First-principles data

Formula & Space group & System & Method & Remark & Calculated band-gap energy [eV] & experiment \\
\hline
tetragonal BaSrZr$_{2}$O$_{6}$ & P4/mmm & - & PBE0@PBE & - & 5.84 & - \\
hexagonal Ge$_{3}$Si & P$\bar{6}$m2 & under uniaxial strain of +2% in the [0001] direction & PBE0 & - & 1.39 & - \\
B2 CoAl & Pm$\bar{3}$m & under uniaxial strain of +2.25% in the [001] direction & DFT-PBEsol & - & 0.00 & unstrained CoAl (Pm-3m): band gap 0 eV (metallic, no gap) \\
Li2MnO2F & Cc & +1% biaxial strain in the (001) plane & DFT-r2SCAN & - & 0.42 & - \\
WO$_{2}$ & - & 2D sheet & DFT-PBEsol & - & 1.43 & - \\
argutite (GeO$_{2}$) & - & ε$_{biax}$ = +2.25% in the (001) plane, all other strains zero & DFT-HSE06 & - & 2.32 & unstrained GeO2 (rutile, P42/mnm): band gap 4.68 eV (10 K, optical absorption) \\
VSeTe & - & 2D sheet, in the MoSeTe lattice & DFT-PBE & doubtful: the gap is so narrow that the bands may be crossed or inverted & 0.13 & - \\
trigonal LaYO$_{3}$ & P$\bar{3}$m1 & - & rVV10 & - & 3.86 & - \\
cubic Li$_{2}$TlBiCl$_{6}$ & Fm$\bar{3}$m & - & DFT-PBEsol & - & 1.41 & - \\
orthorhombic ScPb$_{2}$TaO$_{6}$ & Amm2 & ε$_{biax}$ = +4.5% in the (100) plane, all other strains zero & DFT-PBE & - & 2.91 & - \\
PTeAsSe$_{2}$ & - & 2D sheet & DFT-HSE06 & doubtful: the k-points may have missed a band edge, or a crossing of bands & 0.43 & - \\
GeSn2N4 & Pm & - & PBE0@PBE & - & 1.95 & - \\
trigonal Se & P3$_{2}$21 & (0001) plane strained biaxially by +1% & vdW-DF-cx & - & 0.46 & unstrained Se (P3121): band gap 1.8 eV (298 K) \\
monoclinic InB$_{5}$N$_{4}$As$_{2}$ & Cm & in the InB$_{5}$N$_{4}$P$_{2}$ lattice & rev-vdW-DF2 & - & 0.00 & - \\
NaBiTi2O6 & C2/m & - & DFT (LDA) & - & 2.76 & Bi0.5Na0.5TiO3 (rhombohedral perovskite, R3c): band gap 3.07 eV (powder, UV-vis absorption) \\
rhombohedral Cd$_{3}$ZnSeTe$_{3}$ & R3m & under 0.5 GPa pressure & DFT-HSE06 & - & 1.25 & - \\
hexagonal MgS & P6$_{3}$mc & - & DFT-PBE & - & 3.37 & - \\
orthorhombic GeSi$_{5}$ & Imm2 & - & DFT (LDA) & - & 0.46 & - \\
tetragonal Ti$_{4}$TaC$_{5}$ & I4/mmm & in the Zr$_{4}$TaC$_{5}$ lattice & DFT-PBE & - & 0.00 & - \\
orthorhombic LaAlO$_{3}$ & Imma & - & DFT-r2SCAN & - & 4.34 & LaAlO3 (perovskite): band gap 5.6 eV (d-state bandgap) \\
trigonal Ga$_{2}$AlSbAs$_{2}$ & P3m1 & - & DFT-HSE06 & - & 0.51 & - \\
monoclinic WSeTe & Pm & - & DFT-PBEsol & - & 0.00 & - \\
trigonal Al$_{2}$PAs & P3m1 & sheared by +3.6% between the [1$\bar{1}$00] and [0001] axes & HSE06@PBE & - & 2.37 & - \\
trigonal CdZrCSe & P3m1 & under uniaxial strain of +2% in the [0001] direction & DFT-PBE & - & 0.89 & - \\